Computed values

formula & space group & measured & method & bulk modulus [GPa] \\
\hline
Ca4GeI4 & C2/m & - & r²SCAN+rVV10 & 23 \\
As2In3 & P-3m1 & - & r²SCAN+rVV10 & 36 \\
Cu4S3 & P63/m & - & r²SCAN & 65 \\
Al4GePd3 & R3m & - & r²SCAN & 131 \\
Cd7Rh28SiV6Zn18 & Cm & - & r²SCAN & 150 \\
Cu2TiTe4 & P-3m1 & - & r²SCAN+D4 & 29 \\
Al9InMg5Te20 & I-4 & - & r²SCAN+rVV10 & 32 \\
F19H20Mg5O21YZn14 & P1 & - & r²SCAN & 104 \\
BaRh4Al4 & P4/nmm & - & r²SCAN+rVV10 & 60 \\
CaHg10TcTe4S8 & P1 & - & r²SCAN+rVV10 & 38 \\
spessartine (Al2Mn3O12Si3) & - & bulk modulus 170 GPa (spessartine, powder, 298 K, Birch fit with B' fixed at 5, high-pressure X-ray diffraction) & r²SCAN+U & 179 \\
AlF2H5N2 & Pc & - & r²SCAN+rVV10 & 62 \\
Li6MgTe4 & P63mc & - & r²SCAN & 22 \\
CdGeSr & Pnma & - & r²SCAN+rVV10 & 51 \\
Cu3O12Sn2Ta2 & Pn-3 & - & r²SCAN+U & 222 \\
Mn2GeO6 & P42/mnm & - & r²SCAN & 254 \\
AlO3Ti6 & P63/mmc & - & r²SCAN & 185 \\
Bi2MgTe4 & C2/m & - & r²SCAN+rVV10 & 37 \\
Co2SiZn & P4/mmm & - & r²SCAN & 197 \\
N3Ta2Ti & P63/mmc & - & r²SCAN & 330 \\
YAl3C3 & P63/mmc & - & r²SCAN & 168 \\
As3B4P & P63mc & - & r²SCAN+rVV10 & 151 \\
O3RaSi & C2/c & - & r²SCAN & 63 \\
Cl4Ga2Zn & P21/c & - & r²SCAN+rVV10 & 11 \\
cubic yttrium oxide & - & bulk modulus 147 GPa (C-type cubic bixbyite, powder, high-pressure XRD) & r²SCAN & 149 \\
BaC2Si4ThW4 & P4/mmm & - & r²SCAN & 157 \\
Ca6HgSn2Te9 & P-31m & - & r²SCAN & 41 \\
CaSnF6 & Fm-3m & - & r²SCAN & 62 \\
CuHf3InIr2Sb2 & Imm2 & - & r²SCAN & 144 \\
TiRu4Ga5 & P-3m1 & - & r²SCAN & 167 \\
spinel zinc cobaltite & - & - & r²SCAN+U & 229 \\
Ni12Sb3Zn & P4/mmm & - & r²SCAN & 188 \\